DFT results

cubic TaW2Nb [F-43m] was studied in vdW-DF (remark: doubtful), where its ⟨vF⟩ equals 6.622 10⁵ m/s. rhombohedral LuOH [R-3m] was studied in PBE0-1/3, where its calculated energy band gap equals 5.38 eV. monoclinic Na6Ga2As3P [Cm] was studied in LDA (remark: doubtful: it relaxed to a cell whose proportions differ from the given one's by over 8%), where its orientationally averaged effective hole mass (harmonic average) equals 0.244 mₑ. Within r2SCAN, SrMgAg2Si2 [P-3m1] is found to have a theoretical density of 5.118 g cm⁻³, an avg. NN distance rNN of 2.730 angstrom, a cell length a of 4.397 angstrom, a c of 7.439 angstrom and an average nearest-neighbor distance at the 7-coordinate Ag site of 2.736 angstrom. Within MACE-MPA-0 (machine-learned potential), cubic VRu3 [Pm-3m] (remark: without LO-TO splitting) is found to have a highest Γ-point phonon frequency of 146 cm^-1. trigonal stannous selenide [P3m1] (+1.2% biaxial strain in the (0001) plane) was studied in LDA (remark: doubtful: it relaxed to a cell whose proportions differ from the given one's by over 8%), where its E(ε) − E(0) equals 1.412 meV atom⁻¹ and its average in-plane normal stress (+ tensile, − compressive) equals 0.677 GPa. trigonal HfZrVN3 [P3m1] was studied in HSE06 (remark: not the ground state; doubtful), where its N(E) within ~0.2 eV of EF equals 0.401 states/eV per atom. BiOF [R-3m] (on the lattice of ErOF) was studied in HSE06, where its calculated lowest direct bandgap equals 4.458 eV. Measurements on unstrained BiOF (P4/nmm) find a band gap of 3.64 eV. Within r2SCAN+rVV10, Sn3S5Te [P3m1] (on the lattice of Zr3S5Te) (remark: without LO-TO splitting) is found to have a highest Γ-point phonon frequency of 346 cm^-1. tetragonal Zr2PdSb3 [P-4m2] was studied in PBEsol, where its N(E) within ~0.2 eV of EF equals 0.537 states/eV per atom, its intraband plasma frequency ωp (isotropic average) equals 3.750 eV, its ħω_p,ab equals 4.452 eV, its bare c-axis plasma frequency ωp,c equals 1.599 eV, its ρ0λ averaged over transport directions equals 19.82 10⁻¹⁶ Ω m² and its resistivity–mean free path product in the basal plane equals 14.61 10⁻¹⁶ Ω m². Within PET-OMat-S (machine-learned potential), monoclinic ScHfZr3 [Cm] is found to have a cell volume per atom of 23.1 Å³ per atom. rhombohedral RbLaAu2Br6 [R3] was studied in PBEsol, where its cell volume per atom equals 31.3 Å³ per atom. Within PBEsol, Cu2InAlSeS3 [P1] is found to have a cell volume per atom of 20.1 Å³ per atom. Within PBEsol on HSE06 bands with spin–orbit coupling, rhombohedral MgZnS2 [R3m] (-4.5% biaxial strain in the (0001) plane) (remark: doubtful) is found to have an isotropically averaged electron mobility μe at 300 K of 326.1 cm2/V·s, a 300 K electron mobility averaged within the strain plane of 299.1 cm2/V·s, a μe at 300 K (⊥ strained plane) of 380.3 cm2/V·s, an orientation-averaged mobility of holes at 300 K of 26.90 cm2/V·s, an average hole drift mobility in the plane of strain at 300 K of 36.48 cm2/V·s and a hole mobility perpendicular to the strained plane at 300 K of 7.758 cm2/V·s. Within PET-OMAD-S+D3(BJ) (machine-learned potential), rhombohedral Rb3K2AgBi2 [R-3m] is found to have a Hill-averaged shear modulus GH of 7.74 GPa, a Young's modulus E in the Hill approximation of 20.11 GPa, a C11 of 33.34 GPa, a C12 of 12.15 GPa, a C13 of 6.06 GPa and a C33 of 35.21 GPa. Within r2SCAN+SOC, CSi3Ge4 [P3m1] is found to have a N(E) within ~0.2 eV of EF of 0.065 states/eV per atom. Within PBEsol, cubic TiZn6Rh [Fm-3m] is found to have a cell volume per atom of 13.8 Å³ per atom. Within r2SCAN, HfTiPd6Zn4 [I4/mmm] is found to have a N(E) within ~0.4 eV of EF of 0.501 states/eV per atom and a max. Γ phonon freq. (computed cell) of 242.7 cm^-1. Within PET-OMat-S (machine-learned potential), cubic AuSnSb [F-43m] (remark: without LO-TO splitting) is found to have a highest Γ-point phonon frequency of 90 cm^-1. Within optPBE-vdW, LiNbO3-type MgTiO3 [R3c] (+1% biaxial strain in the (10-10) plane) is found to have an E(ε) − E(0) of 1.644 meV atom⁻¹ and an average in-plane normal stress (+ tensile, − compressive) of 2.751 GPa. Within r2SCAN, trigonal SnPb3Ge4 [P3m1] is found to have a cell volume per atom of 31.0 Å³ per atom. TaRu2Cu [Fm-3m] was studied in BEEF-vdW, where its N(E) within ~0.2 eV of EF equals 1.327 states/eV per atom, its ⟨vF⟩ equals 2.787 10⁵ m/s, its Hill-averaged shear modulus GH equals 75.55 GPa, its Young's modulus E in the Hill approximation equals 203.6 GPa, its C11 equals 273.9 GPa and its C12 equals 196.1 GPa. monoclinic disilver carbonate (at 10 GPa) was studied in CAM-B3LYP, where its cell volume per atom equals 11.3 Å³ per atom. In experiments on Ag2CO3 (P21/m) at ambient pressure, the volume is 12.57 Å³/atom (diffraction). Within PBEsol, monoclinic KAl2NbO6 [C2/m] (remark: without LO-TO splitting) is found to have a highest Γ-point phonon frequency of 893 cm^-1.